Calculated properties

Within HISS, Au2AgZn (P4/mmm) (external pressure of 6 GPa) (remark: without LO-TO splitting) is found to have a highest Γ-point phonon frequency of 187 1/cm.
TiSi2O6 (C2) was studied in rSCAN (remark: doubtful: it includes the strain energy of another functional's geometry), where its E_form equals -3.12 eV per atom.
BaSrCrTaO6 (F-43m) (external pressure of 4 GPa) was studied in mBJ (remark: not the ground state), where its maximum local spin moment equals 2.694 μ_B.
Within vdW-DF-cx, ordered Hf0.5Zr0.5SnAs (P4mm) is found to have a density of states within about 0.2 eV of the Fermi energy of 0.437 states/eV per atom.
Within WC, AgZn2AlS4 (I-42m) is found to have an average electron effective mass of 0.18 m_0.
Within r2SCAN, PdAl2 (Fm-3m) (under +6.75% shear between [110] and [001]) is found to have a mean nearest-neighbor separation of 2.525 Å, a shortest Pd nearest-neighbour distance of 2.525 Å and a d_max from Pd to its first coordination shell of 2.592 Å.
Within r2SCAN, BiNbO4 (Cmc2_1) (+2.25% [010] uniaxial strain, lateral dimensions fixed) (remark: without LO-TO splitting) is found to have a highest Γ-point phonon frequency of 880 1/cm. Experimentally, unstrained BiNbO4 (Pnna) has a highest zone-centre phonon of 894 cm⁻¹ (powder, Raman scattering at room temperature).
Within r2SCAN, Sc3CuIn2 (P4/mmm) is found to have a net magnetic moment μ of 0.07 μB per atom.
Ti2TaAl5 (Pmmm) was studied in MS-B86bl, where its mean atomic volume equals 16.1 A^3/atom.
SbNS2Cl6 (Immm) (at 0.5 GPa) was studied in r2SCAN+D3(BJ), where its mean atomic volume equals 24.7 A^3/atom. In experiments on SbNS2Cl6 (Immm) at ambient pressure, the volume is 26.22 Å³/atom (diffraction).
Mg4ZnO5 (I4/mmm) (at 3 GPa) was studied in PBEsol, where its mean atomic volume equals 9.3 A^3/atom.
Within r2SCAN+D3(BJ), W2S3Te (P3m1) (remark: without LO-TO splitting) is found to have a highest Γ-point phonon frequency of 427 1/cm.
CaAg2S2 (P-3m1) was studied in PBEsol, where its E_form equals -0.91 eV per atom.
Within r2SCAN+rVV10, AlB2N3 (Cm) (at 2.5 GPa) is found to have a mean atomic volume of 8.5 A^3/atom.
Sc5FeS6 (P-31m) was studied in r2SCAN (remark: not the ground state; without LO-TO splitting), where its highest Γ-point phonon frequency equals 325 1/cm.
HfZr2Cu (P4/mmm) (+1.6% biaxial strain parallel to (001)) was studied in PET-OMat-S (machine-learned potential), where its strain-induced change in total energy equals 4.541 meV per atom and its mean in-plane stress σ∥ (positive = tensile) equals 2.247 GPa.